[N12] ordered CuSn0.5Si0.5O3 (Pmm2), [100]–[010] shear strain: +2.25% (remark: not the ground state): largest on-site spin moment = 0.578 μB, strain energy per atom = 0.417 meV atom⁻¹, shearing stress = 0.429 GPa
[optB88-vdW+U] Ba2SrMn2O8 (R-3m): largest on-site spin moment = 1.846 μB
[TASK] Cs2SrMnBr6 (Fm-3m): largest on-site spin moment = 4.557 μB
[HSE06] VGaF6 (R-3), +1.5% biaxial strain parallel to (0001): largest on-site spin moment = 1.667 μB
[HSE06] VInF3 (Pm-3m): largest on-site spin moment = 2.453 μB
[r2SCAN] Pb2Fe2OS2F2 (I4/mmm), lattice parameters set to Ba2Fe2OS2F2 values: largest on-site spin moment = 3.464 μB
[optB88-vdW] VSeBr (P2_1/m): largest on-site spin moment = 1.935 μB
[r2SCAN+D3(BJ)-ATM] VSn3 (I4/mmm) (remark: doubtful: differences from other cells or methods may come from unequal k-meshes, smearings or other settings): largest on-site spin moment = 3.063 μB
[PBEsol] Ba2LaRuO6 (R-3), -1.5% biaxial strain parallel to (0001) (remark: not the ground state): largest on-site spin moment = 1.659 μB, strain energy per atom = 3.741 meV atom⁻¹, half-trace of the in-plane stress tensor (compression negative) = -2.474 GPa [lab value: unstrained Ba2LaRuO6 (P-1): ordered moment = 1.96 μB (powder, for Ru, neutron diffraction)]
[LDA] HfVPtS6 (P3m1): largest on-site spin moment = 1.060 μB
[PBEsol] Ba2IrZnO6 (Fm-3m), -1% biaxial strain in the (001) plane (remark: not the ground state): largest on-site spin moment = 1.081 μB, strain energy per atom = 1.529 meV atom⁻¹, half-trace of the in-plane stress tensor (compression negative) = -1.942 GPa
[HSE06] CrGeF6 (P-1), lattice parameters set to CuGeF6 values: largest on-site spin moment = 3.753 μB
[PBEsol] LiSrCuF6 (P312), under uniaxial strain of +0.75% in the [1-100] direction: largest on-site spin moment = 1.129 μB, strain energy per atom = 0.122 meV atom⁻¹, σ (uniaxial, tension positive) = 0.397 GPa
[revM11] MnZn3Te4 (P-42m), +1.6% biaxial strain in the (110) plane: largest on-site spin moment = 4.547 μB
[r2SCAN] Cd2MnI5Cl (Cm), -1.5% uniaxial strain along [100]: largest on-site spin moment = 4.516 μB
[HSE03] SrMoF6 (C2/m), +0.75% biaxial strain in the (100) plane: largest on-site spin moment = 1.255 μB
[HSE06] monoclinic wolframite-type CuWO4 (P2/c) (remark: not the ground state): largest on-site spin moment = 0.790 μB [lab value: CuWO4 (triclinic cuproscheelite, P-1): ordered moment = 0.67 μB (for Cu)]
[TASK] NiPtCl6 (R-3): largest on-site spin moment = 1.566 μB
[HSE06+D3(BJ)] VSnS3Se (P3m1), lattice parameters set to VPtS3Se values: largest on-site spin moment = 1.360 μB
[B3PW91] manganese monosulfide (Cmc2_1): largest on-site spin moment = 4.279 μB [lab value: MnS (α, Fm-3m): ordered moment = 5 μB (for Mn, 4.2 K)]
[LDA] NaRuF6 (R-3), +1% biaxial strain in the (0001) plane: largest on-site spin moment = 2.030 μB
[optB88-vdW] Cs2MoOF5 (I4mm): largest on-site spin moment = 0.820 μB
[HSE06] VRuTaO6 (P4_2nm): largest on-site spin moment = 0.896 μB
[HSE06] BaMn2Sb2O (P4/mmm): largest on-site spin moment = 3.977 μB
[vdW-DF-cx+U] MnSc2S2Se2 (P1): largest on-site spin moment = 4.540 μB
[TASK] BeMn3S4 (Cm): largest on-site spin moment = 4.236 μB
[HSE06+D3(BJ)] DyHBr2 (P6_3/mmc): largest on-site spin moment = 4.883 μB
[HISS] Mn2VO4 (C2/m) (remark: not the ground state): largest on-site spin moment = 4.238 μB
[PBEsol] Cu2MnZrO4 (Amm2) (remark: doubtful): largest on-site spin moment = 3.907 μB
[r2SCAN] cubic manganese hexafluorozirconate, -0.5% biaxial strain parallel to (001): largest on-site spin moment = 4.429 μB, strain energy per atom = 0.544 meV atom⁻¹, half-trace of the in-plane stress tensor (compression negative) = -1.016 GPa
[WC] Fr2MoAgCl6 (Fm-3m): largest on-site spin moment = 2.170 μB
[MVS] CoCu2In2 (P3m1), 8 GPa (remark: doubtful): largest on-site spin moment = 1.280 μB